DFT results

SnTiO3, neutral antisite tin on the titanium sublattice in a sheet, 30 atoms per supercell by HSE06 → calculated widest gap near the Fermi level 3.356 eV, calculated gap between filled and empty levels 3.356 eV
GaAl2N3 in P31m by mBEEF → calculated widest gap near the Fermi level 3.993 eV, calculated gap between filled and empty levels 3.993 eV; vs measured: GaAl2N3 (alloy, P63mc): band gap 4.87 eV (film, optical transmittance and reflectance)
YTiSi2O7 in C2, neutral titanium self-interstitial, 33 atoms per supercell by r²SCAN → calculated widest gap near the Fermi level 3.510 eV, calculated gap between filled and empty levels 0.000 eV
KNaLi2S2 in P4mm by HSE06 → calculated widest gap near the Fermi level 3.745 eV, calculated gap between filled and empty levels 3.745 eV
CuAlSSe in I212121, chlorine atom occupying a sulfur lattice site, 1 out of 8 by HSE06 → calculated widest gap near the Fermi level 2.479 eV, calculated gap between filled and empty levels 0.000 eV
MgZn2S3 in P63mc by HSE06 → calculated widest gap near the Fermi level 3.584 eV, calculated gap between filled and empty levels 3.584 eV
Si7Ge2Sn5 in P1 by HSE06 → calculated widest gap near the Fermi level 0.344 eV, calculated gap between filled and empty levels 0.344 eV
CdAl4As4Se in R3m by DD-r2SCANH → calculated widest gap near the Fermi level 2.528 eV, calculated gap between filled and empty levels 2.528 eV
PbI2, silver atom occupying a lead lattice site in a sheet, 1 out of 12 by HSE06 (remark: doubtful: the run may have ended in a false, metastable or unconverged electronic or spin state) → calculated widest gap near the Fermi level 2.525 eV, calculated gap between filled and empty levels 0.734 eV, largest spin moment on one atom 0.178 μB
MgZrRhIn in F-43m, neutral missing zirconium atom, 32 atoms per supercell by PBEsol → calculated widest gap near the Fermi level 0.312 eV, calculated gap between filled and empty levels 0.000 eV
4H-SnS2, silver atom occupying a tin lattice site, 1 out of 8 by HSE06+D3(BJ) (remark: doubtful) → calculated widest gap near the Fermi level 0.548 eV, net spin moment of the cell 0.500 μB, largest spin moment on one atom 0.082 μB; vs measured: undoped SnS2 (4-layer polytype, P63mc): band gap 2.22 eV (optical absorption)
GeS2 in I-42d by B3PW91 → calculated widest gap near the Fermi level 4.159 eV, calculated gap between filled and empty levels 4.159 eV; vs measured: GeS2 (phase not stated): band gap 3.4 eV
K2PtAs2 in C2/c, neutral arsenic self-interstitial, 30 atoms per supercell by PBE0 (remark: doubtful: a hybrid seldom loses a moment, so this one has probably kept a false state from its start) → calculated widest gap near the Fermi level 1.034 eV, calculated gap between filled and empty levels 0.000 eV, net spin moment of the cell 0.000 μB, largest spin moment on one atom 0.000 μB
InGa3Al3P7 in R3m, neutral missing gallium atom (site 2 of 3), 42 atoms per supercell by r2SCAN+rVV10 (remark: doubtful) → calculated widest gap near the Fermi level 1.040 eV
ilmenite NiTiO3 in R-3 by HSE06 (remark: not the ground state) → calculated widest gap near the Fermi level 4.075 eV, calculated gap between filled and empty levels 4.075 eV, largest spin moment on one atom 1.740 μB; vs measured: ordered moment 2.25 μB (for Ni)
Mg2SiO4 in P-3m1, carbon atom occupying a silicon lattice site, 1 out of 4 by BLYP → calculated widest gap near the Fermi level 4.702 eV, calculated gap between filled and empty levels 4.702 eV; vs measured: undoped Mg2SiO4 (Pnma): optical gap 8.4 eV (optical absorption and reflectivity)
Ga2Te5 in I4/m by HSE06 → calculated widest gap near the Fermi level 1.631 eV, calculated gap between filled and empty levels 1.631 eV; vs measured: Ga2Te5 (I4/m): smallest direct gap 1.36 eV (film, optical absorption corrected for scattering)
CdZn3S2Te2 in P-4m2 by WC → calculated widest gap near the Fermi level 0.787 eV, calculated gap between filled and empty levels 0.787 eV
SrBi2TiO6 in R3 by PBEsol → calculated widest gap near the Fermi level 2.790 eV, calculated gap between filled and empty levels 2.790 eV
Ca4LuB3O10 in Cm, silicon atom occupying a boron lattice site (site 2 of 2), 1 out of 6 by PBEsol → calculated widest gap near the Fermi level 3.369 eV, calculated gap between filled and empty levels 0.577 eV
NaAgF4 in I4/mcm, neutral oxygen interstitial, 24 atoms per supercell by PBEsol → calculated widest gap near the Fermi level 2.018 eV, calculated gap between filled and empty levels 0.941 eV
SrBPO5 in P3121, neutral helium interstitial, 24 atoms per supercell by HSE06 → calculated widest gap near the Fermi level 7.855 eV, calculated gap between filled and empty levels 7.855 eV
Cs2TeO2F4 in C2/m, chlorine atom occupying an oxygen lattice site, 1 out of 8 by ωB97X (remark: doubtful) → calculated widest gap near the Fermi level 6.712 eV
ScSH in P-6m2, zirconium atom occupying a scandium lattice site, 1 out of 8 by r2SCAN-L → calculated widest gap near the Fermi level 1.273 eV, calculated gap between filled and empty levels 0.000 eV
MgCd4Se2Te3 in Cm, neutral Te-on-Cd antisite (site 4 of 4), 30-atom cell by HSE06 → calculated widest gap near the Fermi level 1.465 eV, calculated gap between filled and empty levels 1.465 eV
Cd2Hg3Zn2Te7 in P1, aluminum atom occupying a mercury lattice site (site 3 of 3), 1 out of 6 by HSE06 → calculated widest gap near the Fermi level 0.865 eV, calculated gap between filled and empty levels 0.000 eV
K2SnZrSe4 in P2/m, neutral selenium self-interstitial, 32 atoms per supercell by HSE06 → calculated widest gap near the Fermi level 0.518 eV, calculated gap between filled and empty levels 0.518 eV, net spin moment of the cell 0.000 μB, largest spin moment on one atom 0.000 μB
MgSc2GeO6 in R3, yttrium atom occupying a scandium lattice site (site 1 of 2), 1 out of 14 by SCAN0 → calculated widest gap near the Fermi level 7.376 eV, calculated gap between filled and empty levels 7.376 eV
Cs2PdHgBr6 in I4/mmm, Cl substituting for Br (next to 1 Pd), 1 in 24 by PBEsol → calculated widest gap near the Fermi level 0.755 eV, calculated gap between filled and empty levels 0.755 eV
SiS2 in P21/c, indium atom occupying a silicon lattice site, with 25% indium by r²SCAN → calculated widest gap near the Fermi level 2.439 eV, calculated gap between filled and empty levels 0.225 eV
Ag2ZnSiTe4 in I-42m, neutral missing silver atom, 32 atoms per supercell by HSE06 → calculated widest gap near the Fermi level 1.046 eV, calculated gap between filled and empty levels 0.000 eV
TiMo4S8Se2, neutral antisite selenium on the molybdenum sublattice (site 3 of 4) in a sheet, 30 atoms per supercell by GFN1-xTB (tight binding) → calculated widest gap near the Fermi level 0.219 eV, calculated gap between filled and empty levels 0.017 eV